Calculations on the Rb–Re pair (neutral atoms, isolated) (lowest electronic state found, spin-unrestricted) with scalar-relativistic LDA (remark: unlike r2SCAN's) yield a 2M_S at R = 1.6 Å of 2 and a 2M_S at R = 1.8 Å of 2. With r2SCAN+rVV10 with PBEsol's Born charges and ε∞, we obtain for rs-MgO (16-f.u. supercell, 2 Mg replaced with Be) (one quasi-random cell, (001) film at -1% biaxial strain, space group P1, pseudocubic axes a ≤ b, single domain at 0 K and fixed strain) (remark: not checked against measurements; r2SCAN+rVV10 misses the rise in permittivity seen in real (Be,Mg)O films) a large-signal out-of-plane permittivity over ±1 MV/cm of 10.2, an induced polarization along the film normal at E = 1 MV/cm (stiffer bias polarity) of 0.81 μC cm⁻² and an energy density ∫E dP on charging to 1 MV/cm in the stiffer of the two out-of-plane directions of 0.41 J/cm³. With ωB97M-V//ωB97X-D3(BJ), we obtain for Br⁻ production by DEA to gas-phase PtOBr with PtO as the neutral fragment (remark: not checked against measurements; a ground state's spin is unsure; spin-contaminated) a 0 K thermochemical threshold energy of -0.48 eV. With optB88-vdW//rev-vdW-DF2, we obtain for adsorbed Al(C$_2$H$_5$)F$_2$ on Al-terminated Al$_3$Ti(110) (remark: the same calculation in rev-vdW-DF2 missed its lab check on binding energies) a harmonic Gibbs free energy of adsorption at 10 Pa and 200 °C of -0.58 eV, a harmonic Gibbs free energy of adsorption at 10 Pa and 300 °C of -0.30 eV and a harmonic Gibbs free energy of adsorption at 10 Pa and 400 °C of -0.02 eV. With RPBE//rev-vdW-DF2, we obtain for the dissociation of adsorbed Al(CH$_3$)$_2$Cl into adsorbed Al(CH$_3$)$_2$ and Cl on W(110) (remark: it probably has a faster way to split) an energy barrier for the surface reaction from the adsorbed initial state of 0.07 eV and an apparent activation energy relative to the gas-phase reactant of -0.91 eV. With B3LYP-D4/C-PCM, we obtain for the third transition state in the aqueous cleavage of the Si-O bond of SiF3-OB(OH)3⁻ (a cluster model of borosilicate glass) by OH⁻ (3 further explicit waters, etchant at 1 mol/L, associative path; at this point: 2 H transfers) (remark: continuum solvation is poor at so high a charge) a Si–O distance to the leaving group of 1.773 Å and an imag. freq. (abs. value) of 777 1/cm. With PBEsol ΔSCF on r2SCAN+rVV10 geometries, we obtain for a C atom (bonded to H and C, and to Al and 2 Ni of the surface; one of 2 alike) of intact adsorbed C2H2 on pristine NiAl (110) facet (coverage 1.08 per nm²) (remark: not checked against measurements) a C 1s BE shift from C bonded to H and C in C$_2$H$_2$ vapor, with the adsorbate-free surface's WF added of -2.92 eV. With LDA on r2SCAN+rVV10 geometries, we obtain for Ge on the Al site at the 180° domain boundary on the (11$\bar{2}$0) plane in wurtzite AlN (the armchair inversion boundary, charge +1, one defect per 107 Å² of wall, wall moving held flat) (remark: not checked against measurements) an E$_b$ of the pristine domain wall (same wall area) of 1.946 eV. Calculations on a supported Ir_5 cluster on bare m-HfO$_2$($\bar{1}$11) (lowest form found, unreacted with the surface) with rev-vdW-DF2 (remark: the same calculation in r2SCAN+rVV10 missed its lab check; rests on an intact structure that is metastable against reacting with the surface) yield an energy gain per atom on clustering of isolated adatoms (positive if clustering is favorable) of 2.20 eV, a binding energy of one atom to the rest of the adsorbed cluster, relative to an isolated adatom (positive if bound) of 2.83 eV and an E$_{frag}$ (3 + 2 atoms, fragments adsorbed) of 2.93 eV. With PBEsol on HSE06 geometries, we obtain for the N$_{i}$ defect in hexagonal GaN (charge +1, spin 1, about Cs symmetry, nucleus: Ga with 4 N at 1.90 to 1.96 Å, 1.96 Å from the atom with the most spin) a ⁶⁹Ga quadrupole coupling constant of 41.6 MHz and a spin-up minus spin-down electron count in the atom's Voronoi cell of 0.039 electrons. Calculations on the reaction Al(Me-amd)(CH3)* → Al(CH3)* + Me-amd* on Ni(111) (Me-amd: N,N'-dimethylacetamidinate) with optB88-vdW//rev-vdW-DF2 (remark: this method puts whole depositions too far uphill) yield a reaction energy E$_{rxn}$, non-interacting separate adsorbates of 0.26 eV. Calculations on an O atom (bonded to 1 In and 3 Zn; 2.68 Å from the defect) at interstitial H (charge -1; as H on metal; nearest metals Ga at 1.6 Å, Zn at 1.9 Å, Zn at 2.6 Å, Ga at 2.7 Å and Ga at 3.1 Å) in amorphous In-Ga-Zn oxide (In:Ga:Zn = 1:3:6) with LAK on r2SCAN geometries (remark: such values missed their lab check; a learned potential made the glass; usually not the lowest form at this charge) yield a NQCC C_Q for ¹⁷O of 2.14 MHz. Calculations on D019 Al$_3$Y with GGA-PBEsol yield a cell length a of 6.215 Å and a c lattice constant of 4.5839 Å. When Al3Y (P63/mmc) is measured, a = 6.276, c = 4.582 Å. Calculations on the etch step *Ga + *OH + HF(g) + HF(g) → *Ga-F + HF(g) + H2O(g) (HF turning OH into H2O, with a second HF as the proton's relay, with its F going to Ga) on amorphous InGaZnO4 with 6.9 OH per nm² (1.16 nm² cell) with r2SCAN+rVV10 (remark: not checked against measurements; a barrierless path may exist; a higher saddle may lie on the way; one patch of a glass that a learned potential made; the saddle covers only a later part of the step; the surface is metastable, as it has a lower form) yield an activation energy from the initial state of 0.05 eV, a ΔE$_{TS}$ (relative to the separated reactants) of -1.93 eV and an overall barrier including desorption (largest rise from any state to a later one) of 1.64 eV. With PBE0-D3(BJ), we obtain for gaseous C2H4 a r(C–H) of 1.08 Å and a C-C distance of 1.32 Å. With ωB97M-V//ωB97X-D3(BJ), we obtain for the gas-phase dissociation RhCp(C2Me2)(CO)⁺ → RhCp(CO) + MeC≡CMe⁺ (C2Me2: 2-butyne) (remark: not checked against measurements; a ground state's spin is unsure) a dissociation energy at 0 K of 4.30 eV. Calculations on the Vac$_{Ni}$-Ru$_{Ni}$ complex in B31 NiSi (in the lowest form on its migration path) with RPBE (remark: a rival form or path lies close; not checked against measurements) yield a defect relaxation volume of 0.3 Å3. With r2SCAN-D4//ωB97X-D3(BJ), we obtain for dissociative electron ionisation of an isolated Si$_2$Cl$_6$ molecule giving neutral Si(SiCl$_3$)Cl$_2$, Cl⁺ and 2 outgoing electrons (remark: not checked against measurements) a 0 K thermochemical threshold energy of 17.51 eV. With HISS, we obtain for a Si dangling bond (backed by two Si and one O) near the interface of SiO2 on Si0.75Ge0.25(001) strained to Si (0.7 Å into the Si0.75Ge0.25 from interface 2, total charge -1, reaction: Si-H + H in a bond of the channel → bare Si + H2) (remark: one path at one site in one model; the bonds that change differ from those named; the products have a lower arrangement; the same calculation in HSE06 missed its lab check) an E$_{TS}$ − E$_{FS}$ of 0.26 eV and an E$_{FS}$ − E$_{IS}$ of 0.96 eV. With HSE06-D3(BJ) on r2SCAN+rVV10 geometries, we obtain for an antiparallel bilayer of SnS2 on HfS2 in AbC BaC stacking (sites lettered from the bottom, anions in capitals, strained to a common lattice) (remark: not checked against measurements; sensitive to the layer spacing, which this method didn't relax) a ΔE vs. AbC AcB stacking of 13.53 meV per unit cell. With DFT-LDA, we obtain for a bilayer of α-In2Se3-type Ga2S3 (fourfold side up) on α-In2Se3-type Ga2S3 (fourfold side down) sliding from AbBcA BcAaB to AbBcA CaBbC stacking (sites lettered from the bottom, anions in capitals) (remark: not checked against measurements) a lattice constant a (taken from the isolated layer and kept fixed) of 3.554 Å and a peak interlayer shear stress (out of AbBcA BcAaB stacking) of 415 MPa. With LC-ωPBE-D3(BJ)/SMD//B3LYP-D4, we obtain for the aqueous cleavage of the Si-O bond of Si(OH)3-OZr(OH)3 (a cluster model of a silicate of Zr) by acid hydrolysis with H3O⁺ (3 further explicit waters, etchant at 1 mol/L, associative path) (remark: this method missed its lab check; includes the metal's uptake of water; the metal may hold too few waters; forms with a further bridge, which can be much lower, were left out) a reactant-complex free energy at 25 °C, referenced to the free reactants of -47.8 kJ mol⁻¹, a Gibbs energy of activation Δ‡G for TS1 measured from the isolated reactants (formation of the Si-O bond, 25 °C) of 27.0 kJ mol⁻¹, a ΔG of the first intermediate (adduct) vs. separated reactants at 25 °C of 15.6 kJ mol⁻¹, a second-intermediate free energy referenced to the free reactants (adduct, 25 °C) of 1.4 kJ mol⁻¹, a ΔG(TS3, Si–O cleavage) vs. separated reactants at 25 °C of 19.7 kJ mol⁻¹ and a Gibbs free energy of the product complex relative to the separated reactants at 25 °C of -29.9 kJ mol⁻¹. Calculations on an Al atom (in AlClH2N; bonded to N and Cl, and to 2 N of the surface) of the adsorbed product of the step N-AlMeCl* + NH3 → N-AlCl(NH2)* + CH4 (earlier: AlMe2Cl monomer binds at N-H and loses Me as CH4) on AlN(10$\bar{1}$0) with 1 ML of NH$_2$ on Al and 1 ML of H on N (1 ML = one per top-layer atom of that element) (coverage 1.08 per nm²) with r2SCAN on r2SCAN+rVV10 geometries (remark: the product may have lower forms) yield an atoms-in-molecules (AIM) charge on Al in the ground state of 2.41 e, a final-state Bader charge of Al, including the core-hole charge of 2.69 e and a screening electrons gained by the adsorbate with the core hole (Bader count, which overstates charge transfer) of 0.41. Calculations on cyclopentadiene adsorbed on Si/Ti-terminated Ti$_5$Si$_3$(0001) with r2SCAN+rVV10//rev-vdW-DF2 (remark: the same calculation in rev-vdW-DF2 missed its lab check on binding energies; run without spin, with rev-vdW-DF2's change with spin added; the program warned about an electronic state) yield a harmonic Gibbs free energy of adsorption at 10 Pa and 200 °C of -1.05 eV, a harmonic Gibbs free energy of adsorption at 10 Pa and 300 °C of -0.77 eV and a harmonic Gibbs free energy of adsorption at 10 Pa and 400 °C of -0.50 eV.